When a neutral F interstitial in KMnCl3 (P21/m) (30-atom cell) is calculated with HSE06 (remark: not the ground state), the calculated widest gap near the Fermi level is 2.426 eV, the calculated gap between filled and empty levels is 1.020 eV, the net spin moment of the cell is 29 μB and the largest spin moment on one atom is 4.509 μB. We ran LDA on monoclinic Hf2SnGeO8 (Pm) and found that its calculated widest gap near the Fermi level is 2.087 eV and its calculated gap between filled and empty levels is 2.087 eV. When a substitutional Sc impurity at the Be site (Sc_{Be}) in tetragonal beryllium diphosphide (P4_12_12) (sublattice concentration 1/16) is calculated with HSE06, the calculated widest gap near the Fermi level is 1.844 eV and the calculated gap between filled and empty levels is 0.000 eV. We ran HSE06 on a substitutional Cl impurity at the Se site (Cl_{Se}) (next to 1 Be) in monoclinic MgBeSe2 (Cm) (sublattice concentration 1/24) and found that its calculated widest gap near the Fermi level is 2.096 eV, its calculated gap between filled and empty levels is 1.305 eV, its net spin moment of the cell is 1 μB and its largest spin moment on one atom is 0.183 μB. When monoclinic PdSiS2Se (C2/m) is calculated with HSE06, the calculated widest gap near the Fermi level is 2.183 eV and the calculated gap between filled and empty levels is 2.183 eV. We ran r²SCAN on a substitutional Zr impurity at the Hf site (Zr_{Hf}) in perovskite calcium hafnium sulfide (sublattice concentration 1/8) and found that its calculated widest gap near the Fermi level is 1.767 eV and its calculated gap between filled and empty levels is 1.767 eV. We ran GW (G0W0@r2SCAN) on the neutral Se vacancy (V_{Se}) (next to 3 Al) in monoclinic AlAsSe3 (C2/m) (30-atom simulation cell) and found that its calculated widest gap near the Fermi level is 1.519 eV and its calculated gap between filled and empty levels is 1.519 eV. We ran EV93 on the neutral Na vacancy (V_{Na}) (site 2 of 2) in rhombohedral KNa2YI6 (R3) (30-atom simulation cell) and found that its calculated widest gap near the Fermi level is 3.550 eV and its calculated gap between filled and empty levels is 0.000 eV. We ran r²SCAN on a substitutional Mg impurity at the Ca site (Mg_{Ca}) (6-fold site) in rhombohedral Ca4PdO6 (R-3c) (sublattice concentration 1/16) and found that its calculated widest gap near the Fermi level is 2.326 eV and its calculated gap between filled and empty levels is 2.326 eV. We ran HSE06 on orthorhombic Ba4SSe3 (Pmmm) and found that its calculated widest gap near the Fermi level is 2.875 eV and its calculated gap between filled and empty levels is 2.875 eV. When Bi4Se3O4 (Amm2) is calculated with r²SCAN, the calculated widest gap near the Fermi level is 0.909 eV and the calculated gap between filled and empty levels is 0.909 eV. We ran HSE06 on rhombohedral Ga7Te10 (R32) and found that its calculated widest gap near the Fermi level is 1.623 eV and its calculated gap between filled and empty levels is 1.623 eV. We ran PBEsol on the neutral Te vacancy (V_{Te}) in vacancy-ordered double perovskite cesium hexabromotellurate (Fm-3m) (36-atom simulation cell) and found that its calculated widest gap near the Fermi level is 1.234 eV and its calculated gap between filled and empty levels is 1.234 eV. In the lab, undoped Cs2TeBr6 (Fm-3m) shows an optical gap of 1.9 eV (powder, absorption edge). We ran B3LYP on Si substituting for Ga (site 1 of 2) in MnGa2S2Se2 (C2) (1 in 10) and found that its calculated widest gap near the Fermi level is 2.087 eV, its net spin moment of the cell is 24 μB and its largest spin moment on one atom is 4.388 μB. When InGa3Te2Se2 (P3m1) is calculated with r2SCAN+D4, the calculated widest gap near the Fermi level is 0.601 eV and the calculated gap between filled and empty levels is 0.601 eV. We ran r²SCAN on the neutral Al vacancy (V_{Al}) (site 3 of 4) in monoclinic Sc3InAl4N8 (Pm) (48-atom simulation cell) and found that its calculated widest gap near the Fermi level is 1.836 eV and its calculated gap between filled and empty levels is 0.287 eV. We ran HSE06 on the neutral K vacancy (V_{K}) in rock salt potassium chloride (32-atom simulation cell) (remark: doubtful: the run may have ended in a false, metastable or unconverged electronic or spin state) and found that its calculated widest gap near the Fermi level is 4.474 eV. Measurements on undoped KCl (Fm-3m) find a band gap of 8.7 eV. When a substitutional Bi impurity at the Mg site (Bi_{Mg}) in cubic Mg3HgS4 (P-43m) (sublattice concentration 1/12) is calculated with HSE06, the calculated widest gap near the Fermi level is 2.258 eV and the calculated gap between filled and empty levels is 0.000 eV. When Cd substituting for Ag (2-fold site) in AgSbS2 (P-1) (1 in 8) is calculated with r2SCAN+rVV10, the calculated widest gap near the Fermi level is 1.253 eV and the calculated gap between filled and empty levels is 0.000 eV. Experiment gives undoped AgSbS2 (phase not stated) a band gap of 1.73 eV. We ran AK13 on a neutral Co-on-Se antisite in CoPSe (P213) (48-atom cell) and found that its calculated widest gap near the Fermi level is 0.409 eV and its calculated gap between filled and empty levels is 0.000 eV. We ran r2SCANh+SOC on a substitutional Cd impurity at the Zn site (Cd_{Zn}) in orthorhombic Sr2ZnO3 (Pnma) (sublattice concentration 1/8) and found that its calculated widest gap near the Fermi level is 3.971 eV and its calculated gap between filled and empty levels is 3.971 eV. We ran GW (G0W0@r2SCAN) on a substitutional Hg impurity at the Ag site (Hg_{Ag}) in orthorhombic AgCNS (Pnnm) (sublattice concentration 1/8) and found that its calculated widest gap near the Fermi level is 1.375 eV and its calculated gap between filled and empty levels is 1.274 eV. As measured, AgCNS (C2/c) has a band gap of 3.4 eV (powder, nanostructure, diffuse reflectance). We ran r2SCAN+D4 on N substituting for C (5-fold site) in CaC2-III (C2/m) (1 in 16) and found that its calculated widest gap near the Fermi level is 2.283 eV and its calculated gap between filled and empty levels is 0.000 eV. When a substitutional Te impurity at the S site (Te_{S}) (site 1 of 6) in monoclinic NaNbS6 (Cc) (sublattice concentration 1/24) is calculated with PBEsol, the calculated widest gap near the Fermi level is 1.530 eV and the calculated gap between filled and empty levels is 1.530 eV. We ran r2SCAN+rVV10 on a neutral Ti-on-Sr antisite (Ti_{Sr}) in monoclinic SrTiF5 (C2/c) (28-atom simulation cell) and found that its calculated widest gap near the Fermi level is 4.577 eV and its calculated gap between filled and empty levels is 0.388 eV. When neutral interstitial Hg (Hg_{i}) in orthorhombic Mg2HgZn2Te5 (Imm2) (30-atom simulation cell) is calculated with DD-r2SCANH, the calculated widest gap near the Fermi level is 1.739 eV and the calculated gap between filled and empty levels is 1.739 eV. We ran DD-r2SCANH on a substitutional Ca impurity at the Mg site (Ca_{Mg}) (4-fold site) in trigonal Mg3Nb6O11 (P-3m1) (sublattice concentration 1/6) and found that its calculated widest gap near the Fermi level is 1.489 eV and its calculated gap between filled and empty levels is 1.489 eV. When monoclinic cesium tetrafluoroantimonate(III) (C2) is calculated with DD-PBE0, the calculated widest gap near the Fermi level is 8.013 eV and the calculated gap between filled and empty levels is 8.013 eV. We ran HSE06 on the neutral Se vacancy (V_{Se}) (site 4 of 5) in orthorhombic SnGe7Se7Te (Pmm2) (32-atom simulation cell) and found that its calculated widest gap near the Fermi level is 0.458 eV and its calculated gap between filled and empty levels is 0.000 eV. We ran HISS on triclinic SnSi5 (P1) and found that its calculated widest gap near the Fermi level is 0.897 eV and its calculated gap between filled and empty levels is 0.897 eV. When a substitutional Te impurity at the I site (Te_{I}) in rhombohedral Li2YO6I (R-3) (sublattice concentration 1/4) is calculated with HSE06, the calculated widest gap near the Fermi level is 3.847 eV, the calculated gap between filled and empty levels is 0.489 eV, the net spin moment of the cell is 1 μB and the largest spin moment on one atom is 0.146 μB. When monoclinic In3AlP3As (Cm) is calculated with HSE06, the calculated widest gap near the Fermi level is 1.676 eV and the calculated gap between filled and empty levels is 1.676 eV.